First-principles data

AlS in P63/mmc (at 1.5 GPa) was studied in optPBE-vdW (remark: without LO-TO splitting), where its highest optical phonon frequency at Γ equals 496 cm⁻¹.

Within GGA-PBEsol, BaCoSiO6 in P312 (remark: not the ground state; without LO-TO splitting) is found to have a highest optical phonon frequency at Γ of 703 cm⁻¹.

Within GGA-PBEsol, CsKOsO4 in I-4, tetragonal (lattice fixed to that of CsRbOsO4) (remark: without LO-TO splitting) is found to have a highest optical phonon frequency at Γ of 880 cm⁻¹.

MgHg2Zn3S6 in P3m1, trigonal (under 0.5 GPa pressure) was studied in PET-MAD-S 1.6 (machine-learned potential) (remark: without LO-TO splitting), where its highest optical phonon frequency at Γ equals 392 cm⁻¹.

Within DFT-LDA, AgCu in P63/mmc (on the lattice of SnCu) (remark: without LO-TO splitting) is found to have a highest optical phonon frequency at Γ of 217 cm⁻¹.

BaCaZnSn in F-43m, cubic was studied in PET-OMat-S (machine-learned potential) (remark: without LO-TO splitting), where its highest optical phonon frequency at Γ equals 120 cm⁻¹.

Within GGA-PBEsol, beta-cristobalite-type GeO2 in I-42d (+3% biaxial strain in the (001) plane) (remark: without LO-TO splitting) is found to have a highest optical phonon frequency at Γ of 911 cm⁻¹. As measured, unstrained GeO2 (rutile-type, P42/mnm) has a highest zone-centre phonon of 873 cm⁻¹ (300 K, micro-Raman spectroscopy).

Ni3ZnC in Pm-3m, cubic was studied in CHGNet 0.3.0 (machine-learned potential) (remark: without LO-TO splitting), where its highest optical phonon frequency at Γ equals 445 cm⁻¹.